First-principles data

Ga2Al4P5As in P3m1, No. 156 (-3% biaxial strain parallel to (0001)) was studied in r2SCAN meta-GGA, where its atomic volume equals 19.9 Å³ per atom. AlScPt2Ga2 in P-3m1, No. 164 was studied in SCAN, where its electronic density of states near the Fermi level (within about 0.2 eV) equals 0.375 states/eV per atom. Within HSE06 hybrid DFT, Pb7SnS6Se2 in P2/m, No. 10 (-1.5% biaxial strain parallel to (100)) is found to have a calculated band gap Eg of 0.36 eV. Ni3AgSn2Sb in Cm, No. 8 (+3% biaxial strain parallel to (100)) was studied in r²SCAN+rVV10, where its atomic volume equals 17.4 Å³ per atom. Within HSE06 hybrid DFT, Rb2KNaCu2As2 in Pm, No. 6 is found to have a formation energy per atom of -0.39 eV atom⁻¹. Within DFT (PBEsol), MoTi3S6Se2 in C2/m is found to have an electronic density of states near the Fermi level (within about 0.4 eV) of 0.455 states/eV per atom. MgZn2Se3 in P-3m1, No. 164 was studied in DFT (PBEsol), where its electronic density of states near the Fermi level (within about 0.4 eV) equals 0.272 states/eV per atom. stannite Cu2CoSnS4 was studied in DFT (PBEsol) (remark: not the ground state), where its formation energy per atom equals -0.34 eV atom⁻¹. Within DFT (PBEsol), ScPtCo2 in P4/mmm, No. 123 (90° spiral spin structure) is found to have an electronic density of states near the Fermi level (within about 0.4 eV) of 1.306 states/eV per atom, a largest single-site spin moment (m_max) of 1.202 μB and a relative energy vs. the run started with all spins parallel of 25.91 meV per Co atom. Mn5Ga2Ge in I-4m2 (-2% biaxial strain in the (001) plane) was studied in HSE12s (remark: not the ground state), where its magnetic moment per atom equals 0.00 Bohr magnetons per atom. A sheet of NbWTe4 was studied in r2SCAN meta-GGA, where its E_vac − EF equals 5.07 eV. Within PET-OMat-S (machine-learned potential), Rb2Cu2HfTe4 in C2/m, No. 12 is found to have an atomic volume of 30.3 Å³ per atom. Within LDA (VWN), Mg4RuAg3 in P4/mmm, No. 123 is found to have an electronic density of states near the Fermi level (within about 0.2 eV) of 0.569 states/eV per atom. Within HSE06+D3, rhombohedral Sb2Te3 (shear strain of +3.6% between the [11-20] and [1-100] directions) is found to have a calculated direct band gap of 0.248 eV, a strain energy of 3.868 meV/atom and a τ of 1.072 GPa. CS14 in R-3m, No. 166 was studied in DFT-LDA, where its calculated direct band gap equals 2.519 eV. cubic Mn3Ga in Fm-3m, No. 225 (3 GPa) was studied in SevenNet-l3i5 (machine-learned potential), where its atomic volume equals 11.6 Å³ per atom. WAl5 in R32, No. 155 (+2% biaxial strain parallel to (10-10)) was studied in r2SCAN meta-GGA, where its cell length c equals 13.39 Å, its crystallographic density Dx equals 5.668 g cm⁻³, its mean NN distance equals 2.745 Å, its minimum first-shell distance around W equals 2.752 Å, its first-shell W bond distance (max.) equals 2.867 Å and its lattice strain Δd/d0 of the (10-10) planes equals -1.044 %. As measured, unstrained WAl5 (δ, hexagonal, P63) has a density of 5.71 g/cm³ (X-ray). Mn6PtPd in Fm-3m, No. 225 was studied in DFT (PBEsol), where its crystallographic density Dx equals 11.40 g cm⁻³, its mean NN distance equals 2.533 Å, its unit-cell edge length a equals 7.164 Å and its average nearest-neighbor distance at the 12-coordinate Mn site equals 2.533 Å. GdTaO4 in P2/c, No. 13 was studied in SCAN+rVV10, where its magnetic moment per atom equals 1.17 Bohr magnetons per atom. Experiment gives GdTaO4 (C2/c) a saturation moment per atom of 1.147 μB (powder, saturating magnetisation at 2 K and 9 T). Within r2SCAN meta-GGA, ScInN2 in P3m1, No. 156 (under uniaxial strain of -3.6% in the [0001] direction) is found to have an atomic volume of 14.7 Å³ per atom. Within mTASK, C6H4ClNO in P2_1, No. 4 (-2% biaxial strain parallel to (100)) (remark: doubtful) is found to have a me* of 4.30 m_e. Within r2SCAN meta-GGA, Ti2InN in R-3m, No. 166 is found to have an atomic volume of 14.3 Å³ per atom. C6H4ClNO2 in P1, No. 1 (4 GPa) was studied in rVV10 (remark: without LO-TO splitting), where its highest phonon wavenumber at q = 0 (without LO–TO splitting) equals 3164 cm^-1. Within r²SCAN+D3(BJ), C4OS5 in Pc (at 2 GPa) is found to have a me* of 1.51 m_e. Ga2Al2B3N7 in Imm2, No. 44 was studied in DFT (PBEsol), where its low-frequency dielectric constant equals 10.4. Within r2SCAN meta-GGA, RbNa2Au3BiP in R3m, No. 160 is found to have a reciprocal of the direction-averaged inverse hole effective mass of 0.206 m_e. Ag5Zn2 in I4/mmm, No. 139 was studied in DFT-LDA, where its electronic density of states near the Fermi level (within about 0.2 eV) equals 0.270 states/eV per atom. Ba3Mg2Cu2As4 in P-3m1, No. 164 (under uniaxial strain of +2% in the [11-20] direction) was studied in r2SCAN meta-GGA, where its atomic volume equals 26.2 Å³ per atom. Within DFT (PBEsol), TaW2Mo8 in C2/m, No. 12 is found to have a bulk modulus B0 of 282 GPa. RaSr2Pb6As6 in P-31m, No. 162 was studied in HSE06 hybrid DFT, where its calculated band gap Eg equals 0.54 eV. Sc2Pd3ZnSi4 in P-4m2 was studied in vdW-DF3-opt1, where its electronic density of states near the Fermi level (within about 0.2 eV) equals 0.313 states/eV per atom. K2TiBr4I2 in C2/m, No. 12 was studied in DD-r²SCANH, where its strong-absorption onset (α = 10 μm⁻¹) equals 3.304 eV, its reflectance at 589 nm equals 12.40 %, its RI at 589 nm equals 2.087, its extinction coefficient at 589 nm equals 0.000, its RI at 193 nm equals 1.664 and its extinction coefficient at 193 nm equals 0.266.